Simulation summary

Within DFT-PBEsol, CrAs in P63/mmc is found to have an electron-phonon resistivity at 300 K of 55.0 μΩ cm.
Nb5AlP2 in I4/mcm was studied in DFT (r2SCAN), where its electron-phonon resistivity at 300 K equals 34.0 μΩ cm.
Within DFT (r2SCAN), NaCl-type ThP is found to have an electron-phonon resistivity at 300 K of 14.0 μΩ cm. When ThP (Fm-3m) is measured, the resistivity is 34 μΩ cm (rocksalt, 293 K, specimen not of high purity or density).
PrSi in Pnma was studied in DFT (r2SCAN), where its electron-phonon resistivity at 300 K equals 48.0 μΩ cm. Experiment gives it a resistivity of 102 μΩ cm (293 K).
Within DFT (r2SCAN), Ca2Pt2Ga in C2/c, #15 is found to have an electron-phonon resistivity at 300 K of 40.0 μΩ cm.
Rh2MnAl in Fm-3m, #225 was studied in DFT-PBEsol, where its electron-phonon resistivity at 300 K equals 21.0 μΩ cm.
Sr2Cu2Zn in Immm, #71 was studied in DFT (r2SCAN), where its electron-phonon resistivity at 300 K equals 27.0 μΩ cm.
LaNi2P2 in I4/mmm, #139 was studied in DFT (r2SCAN), where its electron-phonon resistivity at 300 K equals 41.0 μΩ cm. Experiment gives it a resistivity of 152 μΩ cm (polycrystal, 300 K, four-probe ac).